crystal  symmetry  case  method  remark  result  experiment
intermetallic CaPt4Ag  F-43m  cadmium substitutional on silver, on 1 of 8 sublattice sites  r2SCAN+SOC  -  substitution energy -0.57 eV  -
Ru2Ni3CuAl6  P4mm  neutral Ni-on-Cu antisite, 48-atom cell  r²SCAN  -  density of states within about 0.4 eV of the Fermi level 0.421 states/eV per atom  -
intermetallic La2Y3  R-3m  -  PBEsol  -  computed band gap 0.00 eV  -
intermetallic NbWPtAl3  R3m  -  PBEsol  -  shear modulus (Hill average) 124.0 GPa; Young's modulus (Hill average) 306.9 GPa; energy of mixing from W2PtAl3 and Nb2PtAl3 in the R-3m structure -29.98 meV/atom; Poisson's ratio (Hill average) 0.238; longitudinal speed of sound in a polycrystal 5.935 km/s; transverse speed of sound in a polycrystal 3.481 km/s  -
ZrPtSSe3  Cm  sheet, 1 layer  HSE06+D3  -  computed band gap 1.34 eV  -
intermetallic Ti4Pd4Zn  I4/mmm  -  MS0  doubtful: it includes the strain energy of another functional's geometry  formation energy -0.55 eV/atom  -
Cr5MnRh6  Cmmm  (010) surface, 11.3 Å film  PBEsol  not the ground state; doubtful  magnetic moment 0.52 μB/atom  -
TaMo2BC  Pmc21  -  r²SCAN  -  volume 11.6 Å³/atom  -
Ca4ZnAl  P4/mmm  (110) surface, 5.2 Å film  HSE06  doubtful: it includes the strain energy of another functional's geometry  surface energy 0.57 J/m2  -
niobium vanadium gallium fluoride Nb2VGa3F18  P-1  -  TM  doubtful: it includes the strain energy of another functional's geometry  formation energy -2.65 eV/atom  -
CeSbTe  P4/nmm  (001) surface, 9.0 Å film  PBEsol  -  work function 4.49 eV  -
intermetallic Au8Al  C2/m  neutral gold-site vacancy (site 1 of 3), 27 atoms/cell  r²SCAN  -  density of states within about 0.4 eV of the Fermi level 0.299 states/eV per atom  -
NbPt2  Immm  -  r²SCAN  -  lattice constant a 2.811 Å; lattice constant b 3.967 Å; lattice constant c 8.516 Å  a = 2.801, b = 3.951, c = 8.459 Å (diffraction, on the paper's own axes)
rock-salt ZrC  Fm-3m  Cd substituting for Zr, 25% Cd  WC  -  density of states within about 0.4 eV of the Fermi level 0.340 states/eV per atom  -
intermetallic Au5Zn2Al2(110) slab  C2/m  8.2 Å thick film  r²SCAN  -  density of states within about 0.2 eV of the Fermi level 0.309 states/eV per atom  -
Cu2Ge3O8(110) slab  C2/m  9.7 Å thick film  HISS  not the ground state  magnetic moment 0.15 μB/atom  -